formula & space group & system & method & remark & result & measured \\
\hline
trigonal ordered Si$_{0.5}$Sn$_{0.5}$ & P$\bar{3}$m1, trigonal & - & HSE06 & - & V/N 27.0 Å³/atom & - \\
weberite-type Ag$_{2}$Te$_{2}$O$_{7}$ & - & +1.5% (001) biaxial strain & MACE-MPA-0 (machine-learned potential) & - & V/N 13.7 Å³/atom & - \\
rhombohedral Cd$_{2}$CrAl$_{3}$O$_{8}$ & R$\bar{3}$m, rhombohedral & - & PET-OMat-S (machine-learned potential) & - & V/N 11.1 Å³/atom & - \\
hexagonal TmCuGe & P6$_{3}$mc, hexagonal & -1.2% [11$\bar{2}$0] uniaxial strain & HSE06 & - & magnetic moment per atom 0.67 Bohr magnetons per atom & - \\
C4H3Cl2NS & P21/c & at 1.5 GPa & HSE06+D3(BJ) & - & V/N 13.0 Å³/atom & C4H3Cl2NS (P21/c) at ambient pressure: volume = 15.05 Å³/atom (293 K, diffraction) \\
rhombohedral Ga$_{4}$In$_{3}$N$_{7}$ & R3m, rhombohedral & - & PBE0 & - & theoretical direct band gap 1.942 eV & - \\
cubic Ru$_{2}$FeAl & Fm$\bar{3}$m, cubic & under biaxial strain of +1.6% in the (110) plane, other dimensions fixed & r2SCAN & not the ground state & magnetic moment per atom 0.81 Bohr magnetons per atom & - \\
orthorhombic MnFePtNi & Pmmm, orthorhombic & +0.75% (001) biaxial strain & PBEsol & - & V/N 12.3 Å³/atom & - \\